## BaGa$_{4}$O$_{7}$ (space group C2/c)
r2SCAN results
volume per atom: 15.0 Å³ per atom

## CaBi2Te4 (space group R-3m)
HSE06+D3 results
volume per atom: 32.2 Å³ per atom

## BiNbO4 (space group Pbcn)
r2SCAN+rVV10 results
volume per atom: 14.0 Å³ per atom
experimental value: BiNbO4 (P-1): volume = 13.55 Å³/atom (diffraction)

## Cu$_{4}$MnTe$_{4}$ (space group C2/m)
r2SCAN results
volume per atom: 22.4 Å³ per atom

## Ni$_{5}$Ga$_{6}$ (space group Immm)
r2SCAN results
volume per atom: 12.6 Å³ per atom

## LaRu$_{3}$B$_{2}$ (space group P6/mmm)
r2SCAN results
volume per atom: 13.6 Å³ per atom
experimental value: volume = 13.63 Å³/atom (diffraction)

## Mg2CdZnSe4 (space group I-42m)
r2SCAN+rVV10 results
volume per atom: 25.6 Å³ per atom

## Mn$_{5}$Co$_{6}$Ge (space group Immm)
r2SCAN results
volume per atom: 11.5 Å³ per atom

## Ca$_{2}$Pd$_{3}$Sb$_{4}$ (space group I4/mmm)
r2SCAN results
volume per atom: 23.5 Å³ per atom

## RbVN$_{2}$ (space group I$\bar{4}$2d)
r2SCAN+rVV10 results
volume per atom: 16.8 Å³ per atom

## Ag$_{16}$GaAl$_{15}$Se$_{8}$S$_{24}$ (space group P1)
r2SCANh results
volume per atom: 22.0 Å³ per atom

## MgB$_{12}$C$_{2}$ (space group Pm)
r2SCAN results
volume per atom: 7.9 Å³ per atom